Computed values

Crystal & Space group & System & Method & Remark & Result & measured \\
\hline
V2S3Te & P3m1 & - & optB88-vdW & doubtful: it includes the strain energy of another functional's geometry & formation energy -0.85 eV atom⁻¹ & - \\
hexagonal C1 In1 & P6$_3$mc & fixed InN cell & DFT (r2SCAN) & - & electronic density of states near the Fermi level (within about 0.2 eV) 0.747 states/eV per atom; Fermi-surface average of v$_F$ 4.541 10⁵ m/s & - \\
TiPtSi & F-43m & - & DFT (PBEsol) & - & K$_0$ 178 GPa & - \\
brookite TiO2 & Pbca & +3% uniaxial strain along [010] & PET-OMAD-S+D3(BJ) (machine-learned potential) & - & strain energy 4.837 meV atom⁻¹; uniaxial stress (+ tensile, − compressive) 5.202 GPa & - \\
orthorhombic Al1 As4 Ga3 & Amm2 & uniaxial strain ∥ [001]: -4.5%, transverse dimensions constant & DFT (PBE) & - & CBM effective mass 0.05 m₀ & - \\
rhombohedral Li2 O6 Te1 Ti1 & R3 & - & DFT (PBEsol) & - & computed lowest direct band-gap energy E$_{dir}$ 2.714 eV & Li2 O6 Te1 Ti1 (Pnn2): band gap 3.67 eV \\
Li2Pt7Pd7 & C2 & +1% biaxial strain in the (001) plane & DFT (PBEsol) & - & lattice parameter a 9.552 Å; lattice parameter b 5.500 Å; lattice parameter c 9.384 Å; ρ 15.20 g/cc; average nearest-neighbor distance 2.699 Å; shortest Pd–neighbor distance in the first coordination shell 2.682 Å & - \\
tetragonal Bi2 O2 S1 & I4/mmm & fixed Bi$_2$O$_2$Se cell & DFT (PBE) & - & average nearest-neighbor distance 2.545 Å; mean bond length between the S site and its 20 nearest neighbours 3.581 Å & - \\